cadmium silicon diarsenide (space group I4̄2d, #122), constrained to the ZnSiAs₂ lattice
functional: PBEsol
remark: doubtful
direction-averaged optical dielectric constant: 12.69
n∞ (orientational average): 3.562
experiment: unstrained CdSiAs2 (I-42d): electronic permittivity 11.6 (in the basal plane)

ordered Si₂.₅Ge₀.₅N₄ (space group Cc, #9), -1.6% uniaxial strain parallel to [100]
functional: GFN1-xTB (tight binding)
directionally averaged hole effective mass (harmonic mean): 2.412 m0
strain energy Es: 2.039 meV atom⁻¹
uniaxial stress σ (positive in tension): -3.470 GPa

Sr6PbSnO2 (space group P4/mmm), +2% uniaxial strain along [100]
functional: LDA
strain energy Es: 2.802 meV atom⁻¹
uniaxial stress σ (positive in tension): 1.778 GPa

In₂AlN₂As (space group P3m1, #156)
functional: PBEsol
near-Fermi-level density of states (DOS, window half-width ≈ 0.2 eV): 0.256 states/eV per atom

ordered MgBr₁.₅Cl₀.₅, two-dimensional (2D) nanosheet
functional: r2SCAN
electron affinity: 2.77 eV

In₆TeS₅, two-dimensional (2D) nanosheet
functional: PBE
remark: doubtful
electron affinity: 4.38 eV

In2CO (space group R-3m), -2.4% uniaxial strain along [0001]
functional: PBE
near-Fermi-level density of states (DOS, window half-width ≈ 0.2 eV): 0.186 states/eV per atom
Fermi velocity averaged over the Fermi surface: 4.732 10⁵ m/s
strain energy Es: 4.935 meV atom⁻¹
uniaxial stress σ (positive in tension): -4.623 GPa

Sb2GaP2As (space group P3m1)
functional: PET-MAD-S 1.6 (machine-learned potential)
remark: doubtful: it relaxed to a cell whose proportions differ from the given one's by over 8%
ΔHf: 0.00 eV atom⁻¹

cadmium(II) telluride (space group P6₂22, #180)
functional: PBEsol
remark: doubtful
mean atomic volume: 30.4 Å³ per atom
experiment: CdTe (F-43m): volume 34.01 Å³/atom (diffraction)

GeTi₃O₈ (space group C2, #5)
functional: MACE-MPA-0 (machine-learned potential)
mean atomic volume: 21.3 Å³ per atom

K6Cr2O7 (space group P21/c)
functional: r2SCAN
net spin moment: 0.00 μ_B/atom

KIn₂CSb (space group P4mm, #99), (001) in-plane biaxial strain of -1.5%
functional: r2SCAN
remark: doubtful
near-Fermi-level density of states (DOS, window half-width ≈ 0.2 eV): 0.259 states/eV per atom